Simulation summary

Fe₉PtSn₂ in #65, [100] axis strained uniaxially by +3.6%
functional: PBEsol
lattice constant a: 5.449 Å
lattice constant b: 15.99 Å
lattice constant c: 3.601 Å
density: 9.898 g/cm³
mean distance to the nearest neighbour: 2.610 Å
shortest distance from Pt to its first shell of neighbours: 2.588 Å

Ni₃Ag₄ in #139
functional: LDA
net magnetic moment: 0.14 μB/atom

Mg2SSe in P-4m2
functional: PET-OMAD-S (machine-learned potential)
volume: 24.3 Å³/atom

Ta3NbSe10 in Cm
functional: PBEsol
formation energy: -0.37 eV/atom

GaBSb₂ in #12
functional: SevenNet-0 (machine-learned potential)
lowest optical phonon at the zone centre (negative if imaginary): 55.34 cm⁻¹

anatase-type zirconium(IV) oxide
functional: PBE
remark: without LO-TO splitting
highest zone-center phonon frequency: 596 cm-1
experiment: ZrO2 (monoclinic, P21/c): highest zone-centre phonon = 757 cm⁻¹ (highest Raman-active mode, Raman spectroscopy)

CsLi₃S₂ in #164, -2% biaxial strain parallel to (0001)
functional: r2SCAN+SOC
hole mass (harmonic mean over directions): 2.554 m_e

MoReS2Se2 in P-6m2
functional: PBE+D3(BJ)
formation energy: -0.52 eV/atom

InGaN2 in P-4m2, +1.5% uniaxial strain along [001]
functional: SevenNet-l3i5 (machine-learned potential)
remark: without LO-TO splitting
highest zone-center phonon frequency: 595 cm-1

magnesium monoxide in #216
functional: HSE06@PBE
calculated band gap: 5.21 eV
experiment: MgO (magnesia, Fm-3m): band gap = 7.8 eV

Ag₂CuSn in #31, -1.2% biaxial strain parallel to (001)
functional: PBEsol
density of states within about 0.2 eV of the Fermi level: 0.256 states/eV per atom
energy relative to the unstrained cell: 2.367 meV/atom
mean in-plane stress, positive in tension: -1.549 GPa

SnSi4C5 in R3m
functional: PET-OMat-S (machine-learned potential)
formation energy: 0.05 eV/atom

Ag5CuSn2 in Pmm2, +1.5% biaxial strain in the (001) plane
functional: PBE
density of states within about 0.2 eV of the Fermi level: 0.250 states/eV per atom

nickel monoaluminide in #187
functional: MACE-MPA-0 (machine-learned potential)
formation energy: -0.45 eV/atom
experiment: NiAl (Pm-3m): formation enthalpy = -118.4 kJ/mol, or -0.6136 eV/atom

wurtzite beryllium selenide in #186
functional: rVV10
calculated band gap: 3.18 eV
experiment: BeSe (adamantine, F-43m): band gap = 4.3 eV (300 K)

MnO2 in P42nm
functional: r²SCAN
mean electron effective mass: 1.29 m_e

FeAs₄ in #15, +4.5% biaxial strain parallel to (100)
functional: PBEsol
longest distance from As to its first shell of neighbours: 2.648 Å
strain normal to the (100) plane: -2.351 %

VMo₃S₈ in #44
functional: PBE+D3(BJ)
formation energy: -1.00 eV/atom

YNbO4 in P-4m2
functional: PBEsol
volume: 11.3 Å³/atom
experiment: YNbO4 (C2/c): volume = 12.22 Å³/atom (diffraction)

Ag₃In in #187
functional: r²SCAN
bulk modulus: 84 GPa

Li₂BaSrH₆ in #123
functional: PBEsol
lattice constant a: 3.856 Å
lattice constant c: 7.731 Å
density: 3.537 g/cm³
mean distance to the nearest neighbour: 2.067 Å

SnWO₅ in #31, [100] axis strained uniaxially by -1.5%
functional: PBE
calculated smallest direct gap: 1.333 eV

SnGe₃Se₄ in #6, [100] axis strained uniaxially by -2%
functional: LDA
remark: doubtful: the gap is so narrow that the bands may be inverted
hole mass (harmonic mean over directions): 0.378 m_e

In6P3As2Sb in P3m1
functional: PW91
volume: 29.5 Å³/atom

ScInGa₂O₆ in #146, -1.5% biaxial strain parallel to (0001)
functional: SevenNet-0+D3(BJ) (machine-learned potential)
energy relative to the unstrained cell: 5.314 meV/atom
mean in-plane stress, positive in tension: -5.178 GPa

BaSrZr₂O₆ in #225
functional: PBE
remark: doubtful
hole mass (harmonic mean over directions): 1.218 m_e

Zn₂SnSiO₆ in #146, +2.4% biaxial strain parallel to (0001)
functional: MACE-MPA-0 (machine-learned potential)
volume: 11.1 Å³/atom

Al₂PAs in #160
functional: PBEsol
hole mass (harmonic mean over directions): 0.270 m_e

CdZnSSe in Pmm2
functional: PBE
hole mass (harmonic mean over directions): 0.261 m_e

ZrRu₆Ge₃Si₃ in #187
functional: PET-OMat-S (machine-learned potential)
remark: without LO-TO splitting
highest zone-center phonon frequency: 447 cm-1

HfZrNb₂O₈ in #10
functional: PBE
volume: 10.8 Å³/atom

Pb2ZrHfO6 in P4mm
functional: HSE06@PBE
calculated band gap: 3.28 eV